DFT results

TM gives InZnVF6 [P312] (spins ferromagnetic) a largest local spin magnetic moment μ_spin of 1.873 μB. HSE gives hexagonal SnInCu₆ [#187] a DOS within ~0.2 eV of EF of 0.242 states/eV per atom. HSE predicts that tetragonal PbHgTe₂ [#115] has an E_form of -0.2 eV/atom. HSE gives trigonal Sn₂NiInCu [#156] a DOS within ~0.2 eV of EF of 0.306 states/eV per atom. LDA predicts that AgBC4N4 [P-43m] (+0.8% uniaxial strain along [001]) has an effective mass of electrons of 2.94 m₀. r²SCAN gives MnNi5 [Cmmm] (remark: doubtful: it includes the strain energy of another functional's geometry) an E_form of -0.1 eV/atom. LDA (VWN) gives trigonal NbSeS [#164] (P-3m1-ordered, unlike-pair fraction 12%) (remark: doubtful: it includes the strain energy of another functional's geometry) a relative energy taking the P-3m1 atomic ordering with 25% unlike-species pairs as zero of -4.302 meV atom⁻¹. HSE predicts that trigonal Hf₂MoSe₃Te₃ [#156] (remark: doubtful: it includes the strain energy of another functional's geometry) has an E_form of -0.9 eV/atom. HSE predicts that Tl3SeO3F3 [R3m] has a theoretical minimum direct band gap of 3.649 eV and a median ħω of optical transitions of 8.035 eV. r²SCAN predicts that MgTcF6 [R-3] (remark: doubtful: two programs disagree under PBEsol) has a lattice constant a of 5.093 Å. MACE-MPA-0 (machine-learned potential) predicts that monoclinic ordered Sr₀.₅Ca₀.₅LaAgSe₃ [#6] has a bulk modulus of 44 GPa. MACE-MPA-0 (machine-learned potential) predicts that MnRh2Ga [Fm-3m] has a bulk modulus of 192 GPa. PBEsol+U predicts that orthorhombic CrCuSr₂O₃S [#59] (ferromagnetic alignment) has a total magnetic moment per atom of 0.4 μB/atom. GGA-PBEsol predicts that rhombohedral Pd₂SiGe₂ [#160] has a theoretical energy band gap of 0.0 eV. DSH gives Cs3VO2S2 [Imm2] a theoretical energy band gap of 5.0 eV. r²SCAN gives monoclinic Nb₂V₂O₇ [#12] an E_form of -2.6 eV/atom. WC predicts that orthorhombic PdFe [#51] has a total magnetic moment per atom of 1.6 μB/atom. In the lab, Fe0.5Pd0.5 (alloy, Fm-3m) shows a saturation moment per atom of 1.604 μB. r²SCAN gives orthorhombic GaPd₄La [#65] a bulk modulus of 134 GPa. r²SCAN predicts that tetragonal CuPt₁₂Fe₃ [#123] (remark: not the ground state) has a theoretical energy band gap of 0.0 eV. r²SCAN gives cubic Fe₃CrTe₄ [#215] a DOS within ~0.2 eV of EF of 0.991 states/eV per atom, a spin polarization around the Fermi energy of -15.71 % and a largest local spin magnetic moment μ_spin of 2.933 μB. r²SCAN predicts that rhombohedral LaLuAsBi [#160] has an average volume per atom of 30 A^3/atom. SevenNet-0 (machine-learned potential) predicts that trigonal PtSn₂VSe₈ [#164] (remark: doubtful: it includes the strain energy of another functional's geometry) has an E_form of -0.4 eV/atom. MACE-MPA-0 (machine-learned potential) predicts that hexagonal Co₆MnMo [#187] has a G_VRH of 99.66 GPa, a VRH-averaged elastic modulus E of 252.5 GPa, an elastic stiffness c11 of 324.2 GPa, an elastic stiffness c12 of 117.4 GPa, an elastic stiffness c13 of 94.09 GPa and an elastic stiffness c33 of 365.2 GPa. SevenNet-0 (machine-learned potential) predicts that hexagonal CuNi₃CaB [#191] has an elastic stiffness c44 of 46.72 GPa, a Poisson's ratio from the Hill-averaged bulk and shear moduli of 0.335, an aggregate compressional wave velocity VP of 5.425 km s⁻¹, an isotropic aggregate VS of 2.705 km s⁻¹ and a Debye temperature from elastic constants of 384.7 K.